Simulation summary

[r2SCAN] Ga2Ti5N3 in R-3m, interstitial H: binding energy Eb of one inserted H atom = -0.27 eV, volume change on inserting one H atom = 0.5 Å^3, M_tot(host cell + one H atom) − M_tot(host cell) = 0.00 μ_B
[r2SCAN] Mo₃Ge₂Si₄(131) surface in #69: work function φ = 5.02 eV
[r2SCAN] Ir₂Th in #227: E_f = -0.86 eV/atom; vs experiment: formation enthalpy = -234 kJ/mol, or -0.8084 eV/atom (high-temperature direct synthesis calorimetry)
[a learned potential, on a structure that the potential relaxed and DFT didn't] Y₄Si₃ in #220: MLIP-relaxed volume (no DFT relaxation) = 23.79 Å³ per atom, ΔEf with both energy and relaxation from an ML potential instead of DFT = -0.811 eV/atom, MLIP energy above competing phases (MLIP-relaxed structure, no DFT relaxation) = 23 meV per atom
[r2SCAN] Nb₂NaO₅(100) surface in #12 (remark: on (100), next to Na, Nb and O): final-state energy for H₂ dissociation onto adjacent sites (r2SCAN) = 0.55 eV
[r²SCAN+rVV10] Cs₂TeSe₃ in #14: density = 4.38 g/cc, energy relative to competing phases = 11 meV per atom, energy of cohesion = 2.91 eV/atom
[PBEsol] Zr₇AuSr₁₆O₃₂ in #2: density = 5.40 g/cc, energy relative to competing phases = 37 meV per atom
[r2SCAN] Zr3Ni in Cmcm, (023) surface, no spin: surface energy σ = 1.83 J m⁻²
[r2SCAN] V₃TaAl₂O₁₃ in #12: magnetic moment per atom = 0.00 μB per atom
[r²SCAN+rVV10] In₄ZnCdLi₄Se₄S₆(010) surface in #26: electron affinity (semilocal DFT) = 4.23 eV, IE (semilocal DFT) = 5.77 eV
[r2SCAN] Cd₃Cs₂S₄ in #21: density = 4.51 g/cc, energy relative to competing phases = 49 meV per atom, energy of cohesion = 2.84 eV/atom
[r²SCAN+rVV10] RaCO₃(201) surface in #59: surface energy σ = 0.61 J m⁻²
[r2SCAN] monazite-type BiPO₄(010) surface: surface energy σ = 0.50 J m⁻²
[r2SCAN] Ac₃Sb₂N in #62: density = 7.60 g/cc, energy relative to competing phases = -23 meV per atom, energy of cohesion = 4.87 eV/atom
[r2SCAN] Sc₃₁BaS₃₂ in #99: shear modulus = 56 GPa, Young's modulus (Y) = 141 GPa
[r²SCAN+rVV10] As₁₅Te₂S₁₆Br₁₅(30-2) surface in #1: surface energy σ = 0.20 J m⁻²
[r2SCAN] Na3SrNb4O12 in R-3c, (01-12) surface: surface energy σ = 1.29 J m⁻²
[HSE06] InAs2O6 in Cc: cell volume per atom = 14.2 Å³ per atom
[r²SCAN+rVV10] GaHgS₂Cl in #29: magnetic moment per atom = 0.00 μB per atom
[HSE06+D3] GaIn₃N₄ in #121: theoretical min. direct gap = 1.07 eV, theoretical band gap with SOC = 1.06 eV, density = 6.98 g/cc, energy relative to competing phases = 41 meV per atom
[evGW0 from r²SCAN] Zn₂CdHgTe₄ in #82: Eg^dir (evGW₀) = 1.66 eV
[r2SCAN] TlZrSc₂P₂Se₂ in #166: shear modulus = 46 GPa, Young's modulus (Y) = 114 GPa
[r2SCAN] Mn2AsTe in I-42d: E_f = -0.32 eV/atom
[PBEsol] PrCs₂Te₂I in #164: f-electron excitation energy to the unoccupied bands in the Hubbard-I approximation = 4.9 eV
[r2SCAN] GaZn₂CuTe₄ in #17: cell volume per atom = 27.9 Å³ per atom
[r2SCAN] IrRu₂Pt₃O₁₂ in #65: density = 10.07 g/cc, energy relative to competing phases = 11 meV per atom, energy of cohesion = 4.81 eV/atom, DOS at EF = 0.07 per eV per atom
[the study of a defect (r²SCAN, against HSE06's band edges, with one trapped carrier's self-interaction removed)] Ca₄KP₂I₃ in #166, Se incorporated on the I sublattice: defect formation energy (DFE) with EF at the center of the band gap, under defect-favoring growth conditions = 0.50 eV
[r²SCAN+rVV10] CuMo3Te6 in P3m1: cell volume per atom = 24.2 Å³ per atom
[r2SCAN] TaZrCaNaO₆ in #4, elements: metals: formation energy of the most stable exchange antisite pair = 0.29 eV
[r²SCAN+rVV10] CuSe in Pbca: magnetic moment per atom = 0.00 μB per atom
[r²SCAN+rVV10] Hf₂HSe in #129: shear modulus = 61 GPa, Young's modulus (Y) = 147 GPa
[r2SCAN] Ti₃Zr₉C₁₁ in #8: density = 6.10 g/cc, energy of cohesion = 7.43 eV/atom, DOS at EF = 0.16 per eV per atom